Calculated properties

tetragonal USbSe (P4/nmm) by DFT (PBEsol) → lattice constant a 4.098 Å, lattice constant c 8.439 Å, density 10.28 g/cm³, mean distance to the nearest neighbour 2.883 Å, mean distance from Sb to its 8 nearest neighbours 3.069 Å; vs experimental value: a = 4.173, c = 8.681 Å (diffraction)